First-principles data

Crystal & Symmetry & Case & Method & Calculated smallest direct gap [eV] & measured \\
\hline
Al$_3$P$_2$As(100) surface & Imm2 & 7.8 Å film & HSE06@PBE & 2.397 & - \\
aluminum antimonide(110) surface & - & 8.7 Å film & TPSS & 1.272 & bulk AlSb (F-43m): smallest direct gap 2.3 eV (300 K) \\
tetragonal germanium dioxide(101) surface & - & 9.7 Å film & GGA-PBE & 1.759 & bulk GeO2 (rutile, P42/mnm): band gap 4.68 eV (10 K, optical absorption) \\
GaAlNP(11$\bar{2}$0) surface & R3m & 7.1 Å film & GGA-PBE & 0.975 & - \\
SiO2 & C2221 & (110) surface, 13.2 Å film & HSE06@PBE & 3.714 & bulk SiO2 (P42/mnm): optical gap 8.75 eV (single crystal, 290 K, optical absorption threshold) \\
alpha-platinum dioxide & P$\bar{3}$m1 & free-standing 2D crystal, 2 layers & LDA (VWN) & 1.990 & - \\
GeBiSbTe4 & R3m & sheet, 1 layer & DFT-LDA & 0.597 & bulk GeBiSbTe4 (trigonal, R-3m): band gap 0.2 eV \\
Hf2S3Se & Cm & sheet, 1 layer & PBE0@PBE & 2.594 & - \\
MgZnO$_2$(11$\bar{2}$0) surface & R$\bar{3}$m & 4.6 Å film & PBE0@PBE & 2.620 & MgZnO2 (alloy, P63mc): band gap 4.5 eV (film) \\
Si$_3$Ge$_2$Sn & Imm2 & - & HSE06@PBE & 0.863 & - \\
RuAs4 & P21/c & (010) surface, 10.2 Å film & r²SCAN & 0.332 & - \\
NaLi2Sc3N3Cl3 & Cm & - & HSEsol & 4.808 & - \\